C4 Pb3 Sn1 (space group P3m1, #156) was studied in DFT (PBEsol), where its crystallographic density Dx equals 9.270 g cm⁻³, its mean nearest-neighbor separation equals 2.238 Å, its length of lattice vector a equals 3.677 Å, its unit cell dimension c equals 12.06 Å and its mean Pb-site bond distance (CN = 4) equals 2.269 Å.
As1 Mo1 Si1 (space group P4/nmm, #129) was studied in DFT (PBE), where its crystallographic density Dx equals 7.076 g cm⁻³, its mean nearest-neighbor separation equals 2.570 Å, its length of lattice vector a equals 3.467 Å, its unit cell dimension c equals 7.769 Å and its mean Mo-site bond distance (CN = 9) equals 2.656 Å.
C3 Si1 (space group P3m1, #156) was studied in DFT (PBEsol), where its crystallographic density Dx equals 3.306 g cm⁻³, its mean nearest-neighbor separation equals 1.640 Å, its length of lattice vector a equals 2.815 Å, its unit cell dimension c equals 9.389 Å and its mean C-site bond distance (CN = 4) equals 1.713 Å.
Cl1 Cu1 (space group P4/nmm, #129) was studied in DFT (PBEsol), where its crystallographic density Dx equals 4.291 g cm⁻³, its mean nearest-neighbor separation equals 2.369 Å, its length of lattice vector a equals 3.699 Å, its unit cell dimension c equals 5.599 Å and its shortest Cu nearest-neighbor distance equals 2.369 Å. Measurements on Cl1 Cu1 (F-43m) find a density of 4.15 g/cm³.
InGa2BSb4 (space group P3m1) was studied in r2SCAN meta-GGA, where its crystallographic density Dx equals 5.656 g cm⁻³, its mean nearest-neighbor separation equals 2.545 Å, its length of lattice vector a equals 4.238 Å, its unit cell dimension c equals 14.20 Å and its average Sb-site bond length (first coordination sphere) equals 2.597 Å.
Within DFT-LDA, Nb1 O6 Pb1 Sr2 (space group P4/mmm, #123) is found to have a crystallographic density Dx of 6.522 g cm⁻³, a mean nearest-neighbor separation of 2.174 Å, a length of lattice vector a of 5.941 Å, a unit cell dimension c of 4.122 Å and a mean Pb-site bond distance (CN = 6) of 2.199 Å.
Cd1 Mg1 O4 Sn2 (space group Imm2, #44) was studied in DFT (PBE), where its crystallographic density Dx equals 4.985 g cm⁻³, its mean nearest-neighbor separation equals 2.111 Å, its length of lattice vector a equals 5.588 Å, its unit-cell parameter b equals 5.696 Å, its unit cell dimension c equals 9.171 Å and its mean Mg-site bond distance (CN = 4) equals 2.037 Å.
C2 Ge1 Si3 (space group P3m1, #156) (at p = 6 GPa) was studied in DFT (PBEsol), where its crystallographic density Dx equals 4.022 g cm⁻³, its shortest bond length from Si to its first coordination sphere equals 1.847 Å and its ΔV/V equals -3.949 %.
Sr2HfSnO6 (space group P4/mmm) was studied in DFT (PBEsol), where its crystallographic density Dx equals 6.919 g cm⁻³, its mean nearest-neighbor separation equals 2.201 Å, its length of lattice vector a equals 4.096 Å, its unit cell dimension c equals 8.130 Å and its mean Sn-site bond distance (CN = 6) equals 2.037 Å.
half-Heusler YNiSb was studied in DFT (PBEsol), where its crystallographic density Dx equals 7.253 g cm⁻³, its mean nearest-neighbor separation equals 2.716 Å, its length of lattice vector a equals 6.272 Å and its mean Y-site bond distance (CN = 4) equals 2.716 Å. Measurements on YNiSb (F-43m) find a = 6.312 Å (diffraction).
Within DFT (PBE), Hf2W5N7 (space group C2/m) is found to have a crystallographic density Dx of 15.14 g cm⁻³, a mean nearest-neighbor separation of 2.178 Å, a length of lattice vector a of 10.41 Å, a unit-cell parameter b of 3.082 Å, a unit cell dimension c of 9.447 Å and a cell angle beta (conventional cell) of 95.91 °.
Within DFT (PBE), C1 Cl12 In7 (space group R-3, #148) is found to have a crystallographic density Dx of 3.760 g cm⁻³, a mean nearest-neighbor separation of 2.602 Å, a length of lattice vector a of 13.88 Å, a unit cell dimension c of 9.860 Å and a mean In-site bond distance (CN = 6) of 2.752 Å.